First-principles data

GaN; GW (G₀W₀@PBE); calculated VBM–CBM gap: 2.90 eV; vs measured: band gap 3.36 eV (300 K, direct)
Au3Al2GaSe6 (space group Cm); PBEsol; density of states within about 0.4 eV of the Fermi energy: 0.264 states/eV per atom
Li4Cl3Br (space group Cmmm), -1% uniaxial strain along [100]; revPBE (remark: without LO-TO splitting); ω_max(Γ): 379 cm^-1
In2GaSb3 (space group #44); r2SCAN (remark: doubtful: the gap is so narrow that the bands may be crossed or inverted); calculated VBM–CBM gap: 0.05 eV
B1 TlCl; PBE+SOC; average volume per atom: 34.5 Å³ per atom; vs measured: TlCl (Pm-3m): volume 29.68 Å³/atom (diffraction)
BaTaAsO2 (space group P4/mmm); TPSS; average volume per atom: 18.1 Å³ per atom
ordered PtGe0.125Si0.875 (space group #6), biaxial ε∥ = -1.2%, (001) plane; PBE; average volume per atom: 15.4 Å³ per atom
RhNiCuAl3 (space group #99); PBEsol; formation energy from the elements: -0.66 eV per atom
CoCuHg2 (space group P4/mmm); PBE; density of states within about 0.2 eV of the Fermi energy: 1.070 states/eV per atom; avg. Fermi velocity vF: 2.806 10⁵ m/s; spin polarization near the Fermi level: -67.77 %; largest on-site spin moment: 1.504 μ_B
W2ZrC3 (space group #164); LDA; density of states within about 0.2 eV of the Fermi energy: 0.462 states/eV per atom
Ba5Mn3O10 (space group #139); r2SCAN; magnetic moment per atom: 0.61 μ_B/atom
Zr2WMoS8 (space group P3m1), at 2 GPa; GFN1-xTB (tight binding) (remark: doubtful: it relaxed to a cell whose proportions differ from the given one's by over 8%); average volume per atom: 18.6 Å³ per atom
Pt; PBEsol; speed of sound (shear waves, polycrystal): 1.771 km s⁻¹; ΘD (elastic): 241.7 K; vs measured: transverse speed of sound 1.72 km/s, Debye temperature 225 K (average value)
zinc-blende Sn0.5Ge0.5; GFN1-xTB (tight binding); ΔE relative to P2: 123.3 meV atom⁻¹
W2MoS5Se, sheet; PBE; lattice parameter along the a axis: 3.210 Å; b-axis length: 16.66 Å; average distance from each atom to its closest neighbor: 2.427 Å; thickness d from the bottommost to the topmost atom: 3.317 Å
VAsBr, sheet; PBEsol (remark: doubtful); work function Φ: 4.08 eV
Cs4HgCdTe2 (space group #166); r2SCAN+rVV10 (remark: doubtful: it includes the strain energy of another functional's geometry); formation energy from the elements: -0.84 eV per atom
YAl5N6 (space group #156), biaxial ε∥ = +3%, (11-20) plane; PET-OMat-S+D3(BJ) (machine-learned potential); strain energy per atom: 22.16 meV atom⁻¹; avg. in-plane stress (+ = tension): 10.20 GPa
NaYBi6 (space group P4/mmm); PBEsol; calculated VBM–CBM gap: 0.00 eV
AgCu3Ni2Sn2 (space group #38), biaxial ε∥ = +1.5%, (010) plane; PBE; average volume per atom: 15.0 Å³ per atom
ZnSiN2 (space group #160), under uniaxial strain of -1.5% in the [11-20] direction; HSE06@PBE; calculated direct gap Eg,dir: 2.183 eV
KSrHfBiO6 (space group #216), (111)-plane biaxial strain: +1.5%, cell clamped out of plane; PBE; strain energy per atom: 5.711 meV atom⁻¹; avg. in-plane stress (+ = tension): 4.398 GPa
cubic CsPbF3 (space group #221); PBEsol; CBM effective mass: 0.41 m_0
RuCoNi (space group #107); PBEsol; average volume per atom: 11.4 Å³ per atom
tausonite (SrTiO3); WC; average volume per atom: 11.9 Å³ per atom; vs measured: volume 11.85 Å³/atom (diffraction)
Gd3CSb (space group #221); PBE; calculated VBM–CBM gap: 0.00 eV
Co2Si (space group Fm-3m), spins alternating (111) planes; r2SCAN (remark: doubtful: it includes the strain energy of another functional's geometry); energy relative to the ferromagnetically initialized state: 3.18 meV per Co atom
MnCoPd2 (space group #47), under uniaxial strain of -0.5% in the [001] direction; WC; density of states within about 0.2 eV of the Fermi energy: 0.833 states/eV per atom; avg. Fermi velocity vF: 3.086 10⁵ m/s; spin polarization near the Fermi level: -60.95 %; largest on-site spin moment: 3.736 μ_B
FePtCdPb (space group #99); PBEsol; formation energy from the elements: 0.27 eV per atom
BaSrTi2O6 (space group #225); LDA; average volume per atom: 11.9 Å³ per atom
InGa2N3 (space group #156), under uniaxial strain of -1.2% in the [1-100] direction; PBEsol; ⟨ε⊥⟩: 0.327 %
AlTiTaO6 (space group #102); RPBE; directional harmonic mean hole mass ⟨1/mh*⟩⁻¹: 2.049 m_0